DFT results

| Formula | Space group | System | lab value | Method | Remark | Result |
|---|---|---|---|---|---|---|
| cubic SrTiO3 | Pm-3m | +2% uniaxial strain along [110] | unstrained SrTiO3 (Pm-3m): band gap 3.2 eV (powder, photoelectrochemical photocurrent spectrum) | HSEsol | - | calculated E_gap 3.17 eV |
| CaPbSn2O6 | P4mm | - | - | SCAN | - | calculated E_gap 1.99 eV |
| CdSb2SnS6 | - | sheet | - | DFT (PBEsol) | - | E_f -0.13 eV per atom |
| Al1 La2 Mn1 O6 | P4/mmm | at 8 GPa | - | DFT (r2SCAN) | doubtful | density of states N(E) averaged over approximately E_F ± 0.2 eV 0.080 states/eV per atom; DOS spin polarization near E_F 72.03 %; maximum local spin moment 3.233 μ_B |
| ordered AlSe0.125S0.875 | P3m1 | at 0.5 GPa | - | optB86b-vdW | - | calculated E_gap 1.27 eV |
| β-tridymite SiO2 | - | -0.8% biaxial strain parallel to (10-10) | unstrained SiO2 (P42/mnm): optical gap 8.75 eV (single crystal, 290 K, optical absorption threshold) | HSE06@PBE | - | calculated lowest direct band-gap energy E_dir 7.215 eV |
| rock-salt AgBr | - | -0.5% biaxial strain parallel to (111) | unstrained AgBr (Fm-3m): volume 24.07 Å³/atom (diffraction) | PET-MAD-S 1.6+D3(BJ) (machine-learned potential) | - | V/N 23.7 A^3/atom |
| Sn3As4 | Fd-3m | - | - | HSEsol | - | calculated E_gap 0.00 eV |
| ordered Ga0.75Al0.25N | Cm | under biaxial strain of +2% in the (001) plane, other dimensions fixed | Ga0.75Al0.25N (alloy, P63mc): band gap 3.95 eV (film, 106 nm, 300 K, spectroscopic ellipsometry) | GLLB-SC | - | calculated lowest direct band-gap energy E_dir 3.190 eV |
| Co1 Ge1 Ni1 Si1 | Pmm2 | +1.2% biaxial strain parallel to (010) | - | DFT (PBEsol) | - | calculated E_gap 0.00 eV |
| matlockite-type BaFBr | P4/nmm | - | refractive index 1.724 (powder, at 589 nm, along c, grain immersion in white light) | DFT (PBEsol) | - | direction-averaged optical dielectric constant 3.263; orientationally averaged refractive index in the long-wavelength limit 1.806; birefringence Δn (n_e − n_o) -0.025 |
| Ge1 Si11 | Cm | -2.4% biaxial strain parallel to (001) | - | DFT (r2SCAN) | doubtful | elastic strain energy 15.12 meV atom⁻¹ |
| BaPbSn2O6 | P4/mmm | -0.8% uniaxial strain along [110] | - | DFT (r2SCAN) | - | a 4.098 Å; cell parameter along the c axis 8.227 Å; crystal density 8.151 g cm⁻³; average nearest-neighbor distance 2.215 Å; smallest first-neighbour distance of oxygen 2.037 Å; maximum distance from O to its first-shell neighbors 2.076 Å |
| La1 O1 S1 | Cmce | under uniaxial strain of -1.5% in the [100] direction | - | DFT (PBEsol) | - | elastic strain energy 1.489 meV atom⁻¹; uniaxial tensile stress (negative in compression) -1.688 GPa |
| K2BaMgP2O8 | P-3m1 | -1% biaxial strain in the (0001) plane | - | DFT (r2SCAN) | - | lattice strain perpendicular to the (0001) planes 0.418 % |
| ordered K0.5Li0.5TaO3 | R3 | +1.2% biaxial strain parallel to (0001) | - | DFT (PBE) | - | reciprocal of the direction-averaged inverse hole effective mass 1.645 m_0; elastic strain energy 3.311 meV atom⁻¹; avg. in-plane stress (+ = tension) 3.635 GPa |